DFT results

Compound & Symmetry & Case & measured & Theory & Remark & Volume [Å³ per atom] \\
\hline
InBiV2O8 & I-4 & 1 + 1 superlattice & - & PBEsol & - & 11.7 \\
FeCo$_{4}$Pt & Amm2 & - & - & EAM (force field) & - & 11.6 \\
Co$_{2}$AgAl & P4/mmm & - & - & r²SCAN & doubtful: it relaxed to a cell whose proportions differ from the given one's by over 8% & 13.3 \\
L10 CoNi & P4/mmm & 1 + 1 superlattice & - & LDA & - & 10.1 \\
ZrTiSi$_{4}$ & C2/m & (2,2) superlattice & - & PBEsol & - & 15.1 \\
Sr6SnSiO2 & P4/mmm & 2 + 2 superlattice & - & PBEsol & - & 25.6 \\
Sr$_{4}$GeSi$_{3}$ & Pmm2 & - & - & r²SCAN & - & 28.0 \\
MoWIrPt$_{5}$ & Amm2 & (1,1) superlattice & - & PET-OMat-S (machine-learned potential) & - & 15.4 \\
NbMo4 & I4/m & - & - & SG4 & - & 15.7 \\
CoRuCuAl$_{2}$ & Pmn2$_{1}$ & (2,2) superlattice & - & r²SCAN & - & 12.4 \\
Ag$_{2}$ZnGeTe$_{4}$ & I-4 & - & - & r²SCAN & - & 30.5 \\
Ca$_{2}$Mg$_{2}$TaNbN$_{6}$ & P1 & (2,2) superlattice & - & r²SCAN & - & 14.0 \\
CVMo & P-3m1 & (4,4) superlattice & - & PET-MAD-S 1.6 (machine-learned potential) & - & 11.7 \\
ZnSiO$_{3}$ & R3c & - & ZnSiO3 (C2/c): volume 11.05 Å³/atom (diffraction) & rigid-ion Morse (force field) & - & 8.9 \\
TaNbAsP & Cm & 1 + 1 superlattice & - & PBEsol & - & 16.3 \\
Fe$_{2}$CuCo$_{2}$NiCdGa & Pmm2 & (3,3) superlattice & - & PBEsol & - & 12.1 \\
NiRuAl$_{3}$ & Cmme & (2,2) superlattice & - & HSE03 & - & 13.1 \\
Sc$_{3}$SiS$_{2}$ & Immm & - & - & r²SCAN & - & 18.7 \\
MnCo2Ge & Fm-3m & - & - & PBEsol & - & 11.3 \\
MgCoPtSi2 & C2/m & 1 + 1 superlattice & - & PBEsol & - & 15.1 \\
BaPtGaSn$_{2}$ & I4mm & - & - & PBEsol & - & 24.6 \\
Co2Cu2NiAg & Amm2 & 1 + 1 superlattice & - & EAM (force field) & - & 12.5 \\
CoNi$_{3}$Se$_{4}$ & P-43m & - & - & rVV10 & - & 19.1 \\
Cr$_{4}$Ga & I4/m & - & - & PET-OMat-S (machine-learned potential) & - & 12.0 \\
Ba$_{2}$Mg$_{2}$BiSbH$_{2}$ & P2$_{1}$/m & (2,2) superlattice & - & SOGGA & - & 24.4 \\
Ca$_{4}$Pt$_{4}$AlCd & Pmmm & (1,1) superlattice & - & PET-OMAD-S (machine-learned potential) & - & 21.3 \\
Pd$_{4}$Ag$_{2}$ZnHg & Pmmm & (3,3) superlattice & - & HSE06 & - & 16.1 \\
Mg₃Cd₃SeSTe₄ & No. 8 & m/n superlattice, m = 2, n = 2 & - & r²SCAN & - & 31.1 \\
BaPdRuGe$_{2}$ & I-4m2 & - & - & PET-OMAD-S (machine-learned potential) & - & 20.7 \\
AgIn$_{3}$SbAsSe$_{2}$ & Pm & (2,2) superlattice & - & SOGGA & - & 29.0 \\
PtAuAg2 & P-3m1 & 3 + 3 superlattice & - & EAM (force field) & - & 16.0 \\
Ca$_{2}$Ga$_{4}$SnGe & Cmmm & - & - & r²SCAN & - & 21.1 \\